DFT results

rock-salt YN, +2.4% shear strain between [001] and [110]; rVV10; theoretical minimum direct band gap 0.591 eV [measured: unstrained YN (Fm-3m): smallest direct gap 1.45 eV (powder, optical absorption edge)]
CuPt-ordered Ga2PAs (R3m), +0.5% biaxial strain in the (0001) plane; r2SCAN; theoretical minimum direct band gap 1.385 eV [measured: GaP0.5As0.5 (alloy, F-43m): smallest direct gap 2.04 eV (polycrystal, 1e+17 carriers per cm³, 300 K, electroreflectance)]
Al₃Ga₃P₄As₂ (P3m1, no. 156); HSE06; theoretical minimum direct band gap 2.248 eV
Ca₂AuAs (Fm3̄m, no. 225); M06; theoretical minimum direct band gap 0.772 eV
SrCaO4 (C2), -3% biaxial strain in the (001) plane; PBE0; theoretical minimum direct band gap 6.331 eV
CdAlAsS (R3m, no. 160); r2SCAN; theoretical minimum direct band gap 1.755 eV
CuAgS4O10 (P-1); HSE06+D3(BJ); theoretical minimum direct band gap 0.280 eV
RaSrBr₄ (R3̄m, no. 166), +3% biaxial strain in the (0001) plane, other dimensions held; HSE06; theoretical minimum direct band gap 5.355 eV
Al₂S₃ (P3m1, no. 156); HSE06+D3(BJ); theoretical minimum direct band gap 3.329 eV [measured: Al2S3 (α, P61): band gap 4.1 eV (300 K)]
CsRb₂KF₄ (Imm2, no. 44); HSE06; theoretical minimum direct band gap 6.700 eV
Sn₂Zn₃Te₅ (I4̄m2, no. 119); BLYP; theoretical minimum direct band gap 0.752 eV
Cd₄ZnSeTe₄ (I4̄m2, no. 119), -1.5% biaxial strain in the (001) plane; HSE06; theoretical minimum direct band gap 1.449 eV; strain energy 2.214 meV/atom; mean in-plane stress σ∥ (positive = tensile) -0.730 GPa